Computed values

According to MS1, TaYB4 [P6/mmm] (on the lattice of YVB4) has a density of states within about 0.2 eV of the Fermi level of 0.138 states/eV per atom.

At the SOGGA level, PtTi2 [C2/m] shows a volume of 15.4 Å³ per atom.

At the r2SCAN+D3(BJ) level, boron bromide (BBr3) [P63/m] (at 2 GPa) shows a lowest optical phonon at the zone centre (negative if imaginary) of 44.89 cm⁻¹.

According to r²SCAN, InPbSnI7 [Cm] has a lowest optical phonon at the zone centre (negative if imaginary) of 16.86 cm⁻¹, a mean electronic relative permittivity of 6.178 and a long-wavelength refractive index (mean over directions) of 2.486.

According to GGA-PBEsol, CuSr2LiSb2 [P-6m2] (remark: doubtful: the gap is so narrow that the bands may be inverted) has a mean electron mass of 0.30 electron masses.

At the vdW-DF3-opt1 level, GaN [P63/mmc] shows an energy relative to the wurtzite structure of 589.3 meV/atom.

At the PBEsol+DMFT level, ZnFe3 [Cmmm] shows a largest lasting moment of a d shell in the paramagnet of 1.205 μB, a largest instantaneous moment of a d shell of 2.085 μB and a mass enhancement of the quasiparticles of 2.685.

At the GGA-PBEsol level, Fe2CaBa3O9 [P-3m1] (remark: not the ground state) shows a bulk modulus of 123 GPa.

At the r²SCAN level, Cu2CdSiO4 [C2/m] shows a volume of 11.6 Å³ per atom.

At the r²SCAN level, W7Ta2 [P-3m1] shows a resistivity from phonons at 300 K (in the basal plane) of 4.858 μΩ cm, a resistivity from phonons at 300 K (along c) of 5.968 μΩ cm, an electron-phonon coupling constant λ of 0.170 and an electrons' mean free path at 300 K of 24.53 nm.

At the GFN1-xTB (tight binding) level, B5AlP4As2 [P3m1] shows an elastic constant C44 of 67.11 GPa, a Poisson's ratio (Hill average) of 0.227, a Vickers hardness (empirical estimate) of 12.93 GPa, a longitudinal speed of sound in a polycrystal of 8.280 km/s, a transverse speed of sound in a polycrystal of 4.921 km/s and an elastic Debye temperature of 674.9 K.

According to r²SCAN, tungsten diarsenide (WAs2) [C2/m] has a lattice constant a of 9.073 Å, a lattice constant b of 3.349 Å, a lattice constant c of 7.715 Å, a density of 10.86 g/cm³, a mean distance to the nearest neighbour of 2.543 Å and a β of the conventional cell of 119.4 °. As measured, it has a = 9.085, b = 3.318, c = 7.69 Å (powder, X-ray diffraction, on the paper's own axes).

According to r²SCAN, tungsten diphosphide (WP2) [Cmc21] (+2% biaxial strain in the (100) plane) has a lattice constant a of 3.145 Å, a lattice constant b of 11.40 Å, a lattice constant c of 5.090 Å, a density of 8.947 g/cm³, a mean distance to the nearest neighbour of 2.291 Å and a shortest distance from P to its first shell of neighbours of 2.187 Å. As measured, WP2 (orthorhombic Cmc2_1, Cmc21) has a = 3.164, c = 4.98 Å (powder X-ray diffraction, on the paper's own axes). As measured, unstrained WP2 (MoP2 type, Cmc21) has a density of 9.17 g/cm³.

According to SCC-DFTB (tight binding), diamond (carbon) (+2.4% biaxial strain in the (110) plane) has a calculated smallest direct gap of 6.051 eV. Experiment gives unstrained C (diamond, Fd-3m) a smallest direct gap of 7.3 eV.

At the r2SCAN+rVV10 level, Pb3CdSSe3 [Imm2] (+0.5% biaxial strain in the (001) plane) shows a lattice constant a of 4.123 Å, a lattice constant b of 8.592 Å, a lattice constant c of 12.23 Å, a density of 7.689 g/cm³, a mean distance to the nearest neighbour of 2.775 Å and a shortest distance from Pb to its first shell of neighbours of 2.689 Å.

According to PET-OMat-S (machine-learned potential), GaRhLa [Amm2] has an elastic Debye temperature of 202.9 K.

According to r²SCAN, Zr3As4 [I-43d] has a volume of 19.4 Å³ per atom.

At the PET-OMat-S (machine-learned potential) level, Pt5CdAs [P4/mmm] (on the lattice of CdPt5P) (remark: without LO-TO splitting) shows a top optical phonon of 245 cm⁻¹.

At the HSE level, Au5In [R32] shows a density of states within about 0.2 eV of the Fermi level of 0.259 states/eV per atom.

According to PET-OMat-S (machine-learned potential), ordered Si0.5Ge0.25Sn0.25 [P3m1] (-3% biaxial strain in the (10-10) plane) has an energy relative to the unstrained cell of 19.07 meV/atom and a mean in-plane stress, positive in tension of -4.172 GPa.

According to LDA+U, rutile (titania) has a calculated band gap of 2.28 eV. In experiments on TiO2 (P42/mnm), the band gap is 3.1 eV (rutile, bulk).

At the TM level, B20 CoSi [P213] shows a volume of 10.5 Å³ per atom.

According to r2SCAN+rVV10, AlSiTe3 [C2/m] (remark: without LO-TO splitting) has a top optical phonon of 503 cm⁻¹.

At the GGA-PBEsol level, Ga4AlAs3Sb2 [R3m] (-2.4% biaxial strain in the (10-10) plane) (remark: without LO-TO splitting) shows a top optical phonon of 370 cm⁻¹.

According to GGA-PBEsol, Al2InScN4 [C2/m] has a volume of 10.1 Å³ per atom.

At the PET-MAD-S 1.6 (machine-learned potential) level, ZnAgAu2 [P4/mmm] (remark: without LO-TO splitting) shows a top optical phonon of 166 cm⁻¹.

According to PET-OMat-S (machine-learned potential), NbTaWMo [Cmm2] has a volume of 17.0 Å³ per atom.

According to rigid-ion Morse (force field), SnTi2O6 [P-31m] has an elastic constant C44 of 129.1 GPa, a Poisson's ratio (Hill average) of 0.259, a longitudinal speed of sound in a polycrystal of 8.436 km/s, a transverse speed of sound in a polycrystal of 4.811 km/s and an elastic Debye temperature of 717.1 K.

According to r²SCAN, CdZn5O6 [P31m] has a lowest optical phonon at the zone centre (negative if imaginary) of 82.18 cm⁻¹, a mean lattice thermal conductivity at 300 K of 15.66 W/(m K), a lattice thermal conductivity across the c axis at 300 K of 15.07 W/(m K), a lattice thermal conductivity along the c axis at 300 K of 16.84 W/(m K) and a mean lattice thermal conductivity at 300 K with a single isotope of each element of 16.63 W/(m K).

At the HSE level, beta-zirconium(IV) molybdate shows a calculated smallest direct gap of 4.446 eV.

According to GGA-PBEsol, Ba4Ir2Pt2C3N [Fmmm] has a volume of 21.1 Å³ per atom.

At the PET-OMat-S+D3(BJ) (machine-learned potential) level, HfTiZr2S2Se6 [P1] shows an energy of formation of -1.36 eV per atom.